Computed values

Q: What does DFT-LDA give for the (10-10) surface plane of ThRhAl in P-62m, hexagonal (18.4 Å film) (remark: doubtful: it includes the strain energy of another functional's geometry)?
A: The surface energy is 1.73 J/m².

Task: estimate the DFT (PBE) result for the (010) surface of ScNbGa2Sb2 in Amm2 (7.9 Å film).
Answer: work function 4.31 eV

Task: estimate the DFT (PBEsol) result for a sheet of W3Te5Se (remark: doubtful).
Answer: ionisation energy 4.72 eV

Task: estimate the TPSS result for CoCu3 in Pm-3m, cubic (remark: doubtful).
Answer: density of electronic states g(E) within roughly 0.4 eV on either side of the Fermi level 0.762 states/eV per atom and spin polarization P close to the Fermi level -62.45 %

Q: What does HSE06@PBE give for a sheet of ordered Hf0.5Zr0.5S2 in C2/m, monoclinic (2 layers)?
A: The EA is 4.91 eV.

Task: estimate the PET-OMAD-S (machine-learned potential) result for SnGeSi10 in Cm, monoclinic.
Answer: polycrystalline longitudinal elastic wave velocity v_l 6.719 km/s, transverse elastic wave velocity in the polycrystal 3.783 km/s and θ_D from elastic constants 452.6 K

Task: estimate the BLYP result for Fe3Co2 in R-3m (remark: doubtful: it includes the strain energy of another functional's geometry).
Answer: ΔE_f -0.02 eV/atom

Q: What does DFT (PBE) give for the (110) surface of PbGe in F-43m (9.1 Å film)?
A: The surface energy is 0.50 J/m².

Task: estimate the HSE06@PBE result for hafnium silicate in Cmmm, orthorhombic.
Answer: calculated smallest direct gap 3.767 eV

Task: estimate the DFT (PBEsol) result for V_Sb (q = 0) in a sheet of BiSbSe2Te (20-atom cell).
Answer: thickness d from the bottommost to the topmost atom 7.308 Å, average nearest-neighbor outward relaxation at the defect site -0.046 Å and largest host-atom relaxation distance 0.301 Å

Task: estimate the r2SCAN meta-GGA result for the (1 0 0) surface plane of LiFeP in P4/nmm, tetragonal (5.5 Å film) (remark: doubtful: it includes the strain energy of another functional's geometry).
Answer: surface energy 1.79 J/m²

Q: What does rSCAN give for the (11-20) surface plane of ZrSiC2 in R3m, rhombohedral (9.9 Å film)?
A: The ionisation energy is 3.74 eV.

Task: estimate the DFT-LDA result for the (0 0 1) surface plane of sodium thioarsenate in I-43m, cubic (14.0 Å film).
Answer: ionisation energy 5.95 eV

Q: What does r2SCAN meta-GGA give for the (1 0 1) surface plane of Ta2Co in I4/mcm, tetragonal (5.8 Å film)?
A: The work function is 4.24 eV.

Q: What does DFT (PBEsol) give for cadmium metastannate in C2/m, monoclinic?
A: The electron effective mass is 0.20 m0.

Task: estimate the DFT (PBEsol) result for the (001) surface of ZrTiSi4 in C2/m (14.4 Å film).
Answer: density of electronic states g(E) within roughly 0.2 eV on either side of the Fermi level 0.253 states/eV per atom

Task: estimate the r2SCAN meta-GGA result for V_Ni (q = 0) in Co3NiFe4 in Im-3m, cubic (32-atom cell).
Answer: density of electronic states g(E) within roughly 0.4 eV on either side of the Fermi level 0.545 states/eV per atom, spin polarization P close to the Fermi level -51.72 %, net spin magnetic moment per cell 72.41 Bohr magnetons and max. atomic spin moment m_s 3.130 Bohr magnetons

Task: estimate the r2SCAN meta-GGA result for the (11-20) surface plane of WZ indium phosphide (8.4 Å film).
Answer: ionisation energy 5.61 eV
In experiments on InP (F-43m), the ionisation energy is 5.75 eV.

Q: What does HSE06@PBE give for Zr substituting for Sn in cubic BaSnO3 in Pm-3m (1 in 7)?
A: The calculated largest eigenvalue gap in the neighborhood of the Fermi level is 3.403 eV and the calculated highest occupied to lowest unoccupied eigenvalue gap is 3.403 eV.
As measured, undoped BaSnO3 (perovskite, Pm-3m) has a band gap of 3.1 eV.

Q: What does rVV10 give for ruthenium aluminide in R-3m, rhombohedral?
A: The average volume per atom is 13.8 Å³/atom.
When RuAl (Pm-3m) is measured, the volume is 13.39 Å³/atom (diffraction).

Q: What does DFT (PBEsol) give for InGaAl10As12 in Amm2, orthorhombic?
A: The calculated energy band gap is 1.26 eV.

Task: estimate the DFT-LDA result for the (1 1 0) surface plane of schiavinatoite (BNbO4) (8.7 Å film).
Answer: surface energy 1.81 J/m²

Q: What does DFT (PBEsol) give for the (0 1 0) surface plane of PtPdGe2 in P2_1/m, monoclinic (3.6 Å film)?
A: The ⟨d_NN⟩ is 2.503 Å, the slab thickness between the outermost nuclei is 2.784 Å and the closest atom–atom distance is 2.490 Å.

Task: estimate the DFT (PBEsol) result for the (11-20) surface of In5P3As2 in R3m (6.3 Å film).
Answer: ⟨d_NN⟩ 2.551 Å, slab thickness between the outermost nuclei 4.851 Å and closest atom–atom distance 2.512 Å

Q: What does DFT (PBE) give for the (0 1 0) surface plane of VW2Si6 in Immm, orthorhombic (7.8 Å film)?
A: The density of electronic states g(E) within roughly 0.2 eV on either side of the Fermi level is 0.736 states/eV per atom.

Q: What does r2SCAN+D3(BJ) give for ordered In0.5Ga0.5Se in R3m, rhombohedral?
A: The cell parameter a is 3.881 Å and the lattice parameter c is 24.69 Å.

Q: What does rSCAN give for Ti3Nb2Ru5 in P2/m (remark: doubtful: it includes the strain energy of another functional's geometry)?
A: The ΔE_f is -0.59 eV/atom.

Q: What does vdW-DF give for the (1 1 0) surface plane of B1 titanium carbide (19.9 Å film) (remark: doubtful: it includes the strain energy of another functional's geometry)?
A: The surface energy is 3.59 J/m².
Measurements on TiC (Fm-3m) find a mean surface energy of 1.19 J/m² (polycrystal).

Task: estimate the DFT (PBEsol) result for Ga_Ta (site 2 of 2) in tantalum carbide in P6_3mc, hexagonal (1 in 16).
Answer: density of electronic states g(E) within roughly 0.4 eV on either side of the Fermi level 0.424 states/eV per atom

Q: What does DFT (PBEsol) give for InAl3As2Sb2 in Pm?
A: The hole conductivity effective mass (directional harmonic mean) is 0.167 m0.

Task: estimate the DFT (PBEsol) result for V_Li (q = 0) (site 2 of 2) in lithium antimonide in Pm-3m, cubic (32-atom cell, Li-rich).
Answer: E_f 1.06 eV

Task: estimate the r2SCAN meta-GGA result for a (100) film of silica (about 13 Å thick, with S for the outermost O).
Answer: EA 3.58 eV